{"formula": "SrMoF6", "sg": "No. 149", "case": "Y_Sr, site fraction 1/6", "xc": "r2SCAN", "lattice constant a [angstrom]": 5.386, "lattice parameter c [angstrom]": 5.286, "average bond length at the dopant site (6 nearest neighbors) [angstrom]": 2.184, "change in average atomic volume [%]": -1.518}
{"formula": "ZrCo2P2", "case": "(100) film, about 7 Å thick (on the ordered crystal's own axes)", "xc": "PBEsol", "lattice constant a [angstrom]": 3.658, "unit-cell edge length b [angstrom]": 9.284, "mean nearest-neighbour (NN) spacing [angstrom]": 2.239, "distance between the outermost atomic planes [angstrom]": 5.828}
{"formula": "TaNb2Si2", "sg": "No. 127", "xc": "r2SCAN", "lattice constant a [angstrom]": 6.709, "lattice parameter c [angstrom]": 3.503, "density ρ [g cm⁻³]": 8.908, "mean nearest-neighbour (NN) spacing [angstrom]": 2.531, "shortest interatomic distance [angstrom]": 2.420}
{"formula": "In3Sn", "sg": "I4/mmm", "xc": "r2SCAN", "lattice constant a [angstrom]": 4.734, "lattice parameter c [angstrom]": 9.506}
{"formula": "V5CAs3", "sg": "No. 193", "case": "Mo_V (8-fold site), site fraction 1/20", "xc": "r2SCAN", "lattice constant a [angstrom]": 7.116, "lattice parameter c [angstrom]": 5.250, "average bond length at the dopant site (8 nearest neighbors) [angstrom]": 2.600, "change in average atomic volume [%]": 0.735}
{"formula": "Ag4Cu5", "sg": "P3m1", "case": "Mg substituting for Ag (site 2 of 4), 25% Mg", "xc": "r2SCAN", "lattice constant a [angstrom]": 2.784, "lattice parameter c [angstrom]": 19.28, "average bond length at the dopant site (12 nearest neighbors) [angstrom]": 2.840, "change in average atomic volume [%]": 1.058}
{"formula": "BaCaO2", "sg": "No. 62", "case": "Rb_Ba, site fraction 1/8", "xc": "r2SCAN", "lattice constant a [angstrom]": 6.211, "unit-cell edge length b [angstrom]": 3.756, "lattice parameter c [angstrom]": 12.16, "average bond length at the dopant site (7 nearest neighbors) [angstrom]": 2.938, "change in average atomic volume [%]": 0.725}
{"formula": "palmierite-type Ba3Nb2O8", "xc": "r2SCAN", "lattice constant a [angstrom]": 6.062, "lattice parameter c [angstrom]": 21.36, "measured": "a = 6.048, c = 21.289 Å (diffraction)"}
{"formula": "chalcopyrite AgAlS2", "sg": "I-42d", "case": "Ta substituting for Ag, 1 in 10", "xc": "HSE06", "lattice constant a [angstrom]": 5.750, "lattice parameter c [angstrom]": 10.31, "average bond length at the dopant site (4 nearest neighbors) [angstrom]": 2.510, "change in average atomic volume [%]": -0.416}
{"formula": "La4Al3O10", "sg": "No. 139", "case": "C_O (site 3 of 4), 5% C doping", "xc": "r2SCAN", "lattice constant a [angstrom]": 3.784, "lattice parameter c [angstrom]": 28.04, "mean separation between the doped site and its nearest neighbour (NN) [angstrom]": 2.137, "change in average atomic volume [%]": 1.284}
{"formula": "Sr2GeO4", "sg": "Fddd", "xc": "r2SCAN", "lattice constant a [angstrom]": 6.575, "unit-cell edge length b [angstrom]": 10.46, "lattice parameter c [angstrom]": 13.05}
{"formula": "Sn2GeSi2", "sg": "No. 2", "case": "In_Ge, site fraction 1/6", "xc": "r2SCAN", "lattice constant a [angstrom]": 4.171, "unit-cell edge length b [angstrom]": 6.015, "lattice parameter c [angstrom]": 11.11, "average bond length at the dopant site (4 nearest neighbors) [angstrom]": 2.677, "change in average atomic volume [%]": 1.326}
{"formula": "KBa2O6I", "sg": "No. 148", "case": "Sr_K, site fraction 1/4", "xc": "r2SCAN", "lattice constant a [angstrom]": 6.200, "lattice parameter c [angstrom]": 14.74, "average bond length at the dopant site (6 nearest neighbors) [angstrom]": 2.427, "change in average atomic volume [%]": 0.505}
{"formula": "Mg6PtIn2", "sg": "No. 157", "xc": "r2SCAN", "lattice constant a [angstrom]": 8.024, "lattice parameter c [angstrom]": 3.406}
{"formula": "LiC2HO2", "sg": "P-1", "xc": "PBEsol", "lattice constant a [angstrom]": 3.326, "unit-cell edge length b [angstrom]": 4.921, "lattice parameter c [angstrom]": 7.455, "density ρ [g cm⁻³]": 1.826, "mean nearest-neighbour (NN) spacing [angstrom]": 1.325, "shortest interatomic distance [angstrom]": 1.097, "measured": "a = 3.339, b = 4.93, c = 7.474 Å (120 K, X-ray diffraction, on the paper's own axes)"}
{"formula": "HgZn2S2Te", "sg": "No. 156", "xc": "r2SCAN", "lattice constant a [angstrom]": 4.113, "lattice parameter c [angstrom]": 10.09}
{"formula": "Ir3Pt", "sg": "No. 123", "xc": "r2SCAN", "lattice constant a [angstrom]": 2.729, "lattice parameter c [angstrom]": 7.771}
{"formula": "Ti7Rh", "sg": "No. 71", "xc": "r2SCAN", "lattice constant a [angstrom]": 3.090, "unit-cell edge length b [angstrom]": 4.532, "lattice parameter c [angstrom]": 18.87, "density ρ [g cm⁻³]": 5.506, "mean nearest-neighbour (NN) spacing [angstrom]": 2.706, "shortest interatomic distance [angstrom]": 2.590}
{"formula": "AgInTe2", "sg": "No. 115", "case": "Ga_In, site fraction 1/8", "xc": "r2SCAN", "lattice constant a [angstrom]": 4.518, "lattice parameter c [angstrom]": 6.586, "average bond length at the dopant site (4 nearest neighbors) [angstrom]": 2.666, "change in average atomic volume [%]": -1.257}
{"formula": "Ga4P3As", "sg": "No. 36", "xc": "r2SCAN", "lattice constant a [angstrom]": 7.763, "unit-cell edge length b [angstrom]": 13.43, "lattice parameter c [angstrom]": 6.396}
{"formula": "LuFe4Cu3O12", "sg": "Im-3", "case": "Hg substituting for Cu, 1 in 6", "xc": "r2SCAN", "remark": "doubtful", "lattice constant a [angstrom]": 7.326, "average bond length at the dopant site (4 nearest neighbors) [angstrom]": 2.183, "change in average atomic volume [%]": 2.499}
{"formula": "Zn4SeTe3", "sg": "No. 25", "xc": "HSE06", "lattice constant a [angstrom]": 4.270, "unit-cell edge length b [angstrom]": 8.553, "lattice parameter c [angstrom]": 6.019}
{"formula": "Ti5Ru4Ga", "sg": "No. 123", "xc": "r2SCAN", "lattice constant a [angstrom]": 3.085, "lattice parameter c [angstrom]": 15.36}
{"formula": "PtS", "sg": "P42/m", "case": "Si substituting for S, 12.5% Si", "xc": "HSE06", "lattice constant a [angstrom]": 6.396, "lattice parameter c [angstrom]": 6.732, "average bond length at the dopant site (4 nearest neighbors) [angstrom]": 2.363, "change in average atomic volume [%]": 0.732}